Simulation summary

- Hf4IrZn3 (Pmmm, orthorhombic): PBEsol bulk elastic modulus 143 GPa
- uranium monoantimonide (Fm-3m, cubic): SevenNet-l3i5 (machine-learned potential) G_H 24.67 GPa, Young's modulus (Voigt–Reuss–Hill average) 66.11 GPa, elastic stiffness c11 195.2 GPa, elastic stiffness c12 5.53 GPa, elastic stiffness c44 5.17 GPa, polycrystalline Poisson's ratio ν (Hill average) 0.340
- Mn4AgC2As (P-6m2, hexagonal): r2SCAN+rVV10 net magnetic moment μ 1.22 μ_B/atom
- ZnMoH6 (R-3m, rhombohedral): N12 (remark: doubtful: it includes the strain energy of another functional's geometry) formation energy per atom 0.50 eV atom⁻¹
- wurtz-stannite MgCu2SiS4, (100)-plane biaxial strain: +1.5%: r2SCAN electron effective mass m* 0.26 m_0
- Mg2Cu2PAs (P-6m2, hexagonal): PET-MAD-S 1.6 (machine-learned potential) G_H 17.71 GPa, Young's modulus (Voigt–Reuss–Hill average) 49.52 GPa, elastic stiffness c11 166.0 GPa, elastic stiffness c12 115.1 GPa, elastic stiffness c13 32.71 GPa, elastic stiffness c33 100.3 GPa
- BaZnGa2In (I-4m2, tetragonal): r2SCAN density 6.387 g/cm3, mean nearest-neighbor separation 2.839 Å, unit-cell edge length a 4.579 Å, lattice parameter c 11.33 Å, mean distance between the indium site and the 4 closest atoms 2.756 Å
- Hf2TaS5Te (P3m1, trigonal), (0001)-plane biaxial strain: +1.6%: rVV10 (remark: doubtful) strain energy per atom 5.470 meV per atom
- CaK2Se2 (P-3m1, trigonal), (10-10)-plane biaxial strain: +1.6%: PET-OMat-S (machine-learned potential) volume per atom 33.1 A^3/atom
- W2IrPt (Pmmm, orthorhombic): MACE-MPA-0 (machine-learned potential) formation energy per atom -0.26 eV atom⁻¹
- dibismuth tritelluride, isolated sheet: r2SCAN EA 4.17 eV
- Ti4W5 (I4/mmm, tetragonal): rev-vdW-DF2 volume per atom 16.1 A^3/atom
- Pu2SOF2 (P-4m2, tetragonal): PBEsol (remark: doubtful) calculated E_g 0.00 eV
- SrAu2S2 (P-3m1, trigonal): PET-OMAD-S (machine-learned potential) lowest zone-center optical phonon frequency (negative if imaginary) 34.87 cm^-1
- Cd2Hg2Se3S (Pm): LDA calculated E_g 0.00 eV
- Ti6Y2N (P-3m1, trigonal): PET-OMAD-S (machine-learned potential) volume per atom 18.2 A^3/atom
- Al3Y3AgCuZn (P-6, hexagonal): PET-OMat-S (machine-learned potential) volume per atom 20.3 A^3/atom
- MgVN2 (R-3m, rhombohedral), moments aligned ferromagnetically: HISS (remark: doubtful) calculated E_g 1.42 eV
- monoclinic AlNbO4 (C2/m), +1.5% uniaxial strain along [010], other dimensions held: PBEsol (remark: doubtful) electron effective mass m* 1.30 m_0
- gallium orthotantalate (Pnc2, orthorhombic): HSE06 volume per atom 10.7 A^3/atom
- Rb2PdH6 (Fm-3m, cubic), ε_biax = +1% in the (001) plane, all other strains zero: HSE06 calculated smallest valence-to-conduction band gap at the same k-point 4.552 eV, strain energy per atom 0.357 meV per atom, mean biaxial stress (tension positive) 0.320 GPa
- HfCuIn (P-62m, hexagonal): r2SCAN volume per atom 18.0 A^3/atom
- Hg3Zn2S5 (I-4m2), on the lattice of Cd3Zn2S5: HSE06 calculated smallest valence-to-conduction band gap at the same k-point 1.298 eV, median photon energy of the optical transitions 6.122 eV
- K3BBi2 (C2/c): HSE06 d_avg (Bi site to first-shell neighbours) 2.161 Å
- NaBaHgBi (F-43m, cubic), ε_biax = +1.5% in the (111) plane, all other strains zero: r2SCAN strain energy per atom 2.305 meV per atom, mean biaxial stress (tension positive) 0.817 GPa
- Zr4PSe5 (C2/m, monoclinic): r2SCAN+D3(BJ)-ATM+SOC density of states N(E) averaged over approximately E_F ± 0.2 eV 0.319 states/eV per atom
- Cd3HgSe4 (Pmm2, orthorhombic): PBEsol unit-cell edge length a 4.321 Å, cell length b 8.636 Å, lattice parameter c 6.094 Å, density 6.234 g/cm3, mean nearest-neighbor separation 2.640 Å
- LaCoNiGa5 (C2, monoclinic): SevenNet-0 (machine-learned potential) volume per atom 17.1 A^3/atom
- ZrMoWO8 (Cm, monoclinic), under 12 GPa pressure: PBEsol electron effective mass m* 2.46 m_0
- InGa3Al4As8 (C2): HSE06 calculated smallest valence-to-conduction band gap at the same k-point 1.675 eV, hole effective mass m_h* harmonically averaged over directions 0.201 m_0
- calcium nickel nitride (P4_2/mmc, tetragonal): PET-OMat-S (machine-learned potential) volume per atom 14.9 A^3/atom; vs experiment: volume 14.98 Å³/atom (diffraction)
- Cd4Zn2Se5Te (P3m1, trigonal): Stillinger-Weber (force field) volume per atom 26.8 A^3/atom